Calculated properties

AlSi$_{2}$As [P3m1, No. 156] was studied in r2SCAN, at 300 K with vibrations, where its phonon-corrected volume V at 300 K from the r2SCAN meta-GGA equals 21.63 Å³ per atom.

Within r2SCAN+rVV10, at 300 K with vibrations, nickel disulfide (NiS$_{2}$) [Fd$\bar{3}$m, No. 227] is found to have a phonon-corrected volume V at 300 K from the r2SCAN meta-GGA of 17.06 Å³ per atom. Experiment gives NiS2 (Pa-3) a volume of 15.32 Å³/atom (295 K, diffraction).

Within r2SCAN, at 300 K with vibrations, CaNiO2 [R-3m] is found to have a phonon-corrected volume V at 300 K from the r2SCAN meta-GGA of 11.20 Å³ per atom.

wurtzite beryllium telluride was studied in r2SCAN, at 300 K with vibrations, where its phonon-corrected volume V at 300 K from the r2SCAN meta-GGA equals 22.93 Å³ per atom.

aluminum antimonate (AlSbO$_{4}$) [P2$_{1}$/c, No. 14] was studied in r2SCAN, at 300 K with vibrations, where its phonon-corrected volume V at 300 K from the r2SCAN meta-GGA equals 10.37 Å³ per atom.

RhAlO$_{3}$ [R3m, No. 160] was studied in r2SCAN, at 300 K with vibrations, where its phonon-corrected volume V at 300 K from the r2SCAN meta-GGA equals 9.92 Å³ per atom.

Al$_{6}$Ca$_{3}$LiO$_{12}$ [P6$_{3}$mc, No. 186] was studied in r2SCAN, at 300 K with vibrations, where its phonon-corrected volume V at 300 K from the r2SCAN meta-GGA equals 17.26 Å³ per atom.

Within r2SCAN, at 300 K with vibrations, WLa$_{2}$O$_{6}$ [Pmn2$_{1}$, No. 31] is found to have a phonon-corrected volume V at 300 K from the r2SCAN meta-GGA of 15.23 Å³ per atom. Experiment gives WLa2O6 (Pmn21) a volume of 15.04 Å³/atom (298 K, diffraction).